{"compound": "chromium heminitride (Cr₂N)", "space_group": "P-31m", "method": "RPBE", "mean atomic volume [Å³ per atom]": 10, "experiment": "volume = 9.97 Å³/atom (diffraction)"}
{"compound": "KV₂O₄(IO₃)₃", "space_group": "Ima2", "method": "SCAN", "unit-cell edge length a [Å]": 13.772, "unit cell dimension b [Å]": 10.215, "unit-cell parameter c [Å]": 7.997, "experiment": "a = 14.136, b = 10.201, c = 8.064 Å (293 K, diffraction, on the paper's own axes)"}
{"compound": "L21 Ru₂MnGa", "method": "PBEsol", "unit-cell edge length a [Å]": 5.912, "experiment": "a = 5.992 Å (L21, 298 K)"}
{"compound": "tetragonal yttrium(III) phosphate", "method": "r2SCAN+D4", "mean atomic volume [Å³ per atom]": 12, "experiment": "volume = 11.94 Å³/atom (diffraction)"}
{"compound": "alpha-trimagnesium dibismuthide", "space_group": "P-3m1", "method": "PET-OMAD, Reuss's bound at 300 K, on a structure that the potential relaxed and DFT didn't", "incompressibility [GPa]": 36, "experiment": "bulk modulus = 38.4 GPa (resonant ultrasound spectroscopy)"}
{"compound": "chalcopyrite cadmium tin diphosphide", "system": "on the r2SCAN+rVV10 structure", "method": "G0W0@r2SCAN", "calculated minimum vertical gap between the valence and conduction bands [eV]": 1.22, "experiment": "band gap = 1.15 eV (chalcopyrite)"}
{"compound": "pyrite-type ruthenium diselenide", "method": "rVV10", "E_f [eV atom⁻¹]": -0.4, "experiment": "formation enthalpy = -175.3 kJ/mol (298 K)"}
{"compound": "Cs2SO4", "space_group": "Pnma", "method": "optB86b-vdW", "calculated band gap [eV]": 5.4}
{"compound": "wolframite-type MgWO4", "space_group": "P2/c", "method": "r2SCAN+rVV10", "remark": "without LO-TO splitting", "top zone-centre optical mode [cm-1]": 926, "experiment": "highest zone-centre phonon = 916.8 cm⁻¹ (wolframite, 298 K, highest Raman-active mode, Ag; infrared modes not listed, Raman spectroscopy)"}
{"compound": "UAs2", "space_group": "P4/nmm", "method": "PBEsol", "spin moment at the U site [μB]": 1.30, "experiment": "ordered moment = 1.61 μB (for U)"}
{"compound": "skutterudite CeFe₄P₁₂", "method": "r2SCAN", "net magnetization [μB per atom]": 0.0}
{"compound": "La3Si2", "space_group": "P4/mbm", "method": "B3LYP", "net magnetization [μB per atom]": 0.0}